DFT results

## rock salt KCl
revPBE+D3 results
static permittivity: 5.0
experimental value: static permittivity = 4.68 (temperature doubtful, printed as about 20 K)

## rock-salt RbI (space group Fm-3m)
r2SCAN+D4 results
static permittivity: 4.7
experimental value: static permittivity = 4.91 (290 K)

## hexagonal perovskite Ba$_5$Ta$_4$O$_{15}$
r2SCAN meta-GGA results
static permittivity: 36.7
experimental value: static permittivity = 28 (ceramic, at 5.55 GHz)

## HoFeO$_3$ perovskite
r2SCAN+D3, with HSE06's ε∞ results
static permittivity: 27.2

## Ruddlesden-Popper Sr$_2$TiO$_4$
GGA-PBE results
static permittivity: 125.0
experimental value: static permittivity = 37 (ceramic, microwave frequency)

## zinc blende SiC
r2SCAN+D3 results
static permittivity: 9.8
experimental value: static permittivity = 9.7 (3C, 300 K)

## CdI2-type CoBr$_2$
GGA-PBE results
static permittivity: 8.4

## cubic KF (space group Fm$\bar{3}$m)
B3LYP results
static permittivity: 6.0
experimental value: static permittivity = 5.58 (NaCl structure, 350 K)

## scheelite-type BaWO$_4$ (space group I4$_1$/a)
r2SCAN+rVV10 results
static permittivity: 8.6
experimental value: static permittivity = 8.1 (scheelite, ceramic, at microwave frequency)

## perovskite BaZrS3 (space group Pnma)
r2SCAN+D3 results
static permittivity: 61.8
experimental value: static permittivity = 80 (distorted perovskite (GdFeO3 type), single crystal, impedance spectroscopy)

## α-GaN
revPBE results
static permittivity: 11.1
experimental value: static permittivity = 9 (wurtzite)

## Zn2Te3O8 (space group C2/c)
RPBE results
remark: it relaxed far from the starting structure
static permittivity: 12.1
experimental value: static permittivity = 16.2 (monoclinic, ceramic, microwave)

## wolframite-type MgMoO$_4$ (space group P2/c)
revPBE results
static permittivity: 16.9
experimental value: MgMoO4 (C2/m): static permittivity = 7 (polycrystal, microwave measurement)

## gamma'-Bi$_2$MoO$_6$
r2SCAN+D4 results
static permittivity: 28.9

## orthorhombic CaGa$_2$O$_4$ (space group Pna2$_1$)
PBE0 results
static permittivity: 11.0
experimental value: CaGa2O4 (phase not stated): static permittivity = 10.6 (ceramic, at microwave frequency, sintered at 1275 C)

## cubic GaSb
HSE06 hybrid DFT results
static permittivity: 15.3
experimental value: static permittivity = 15.69 (table mostly at 300 K)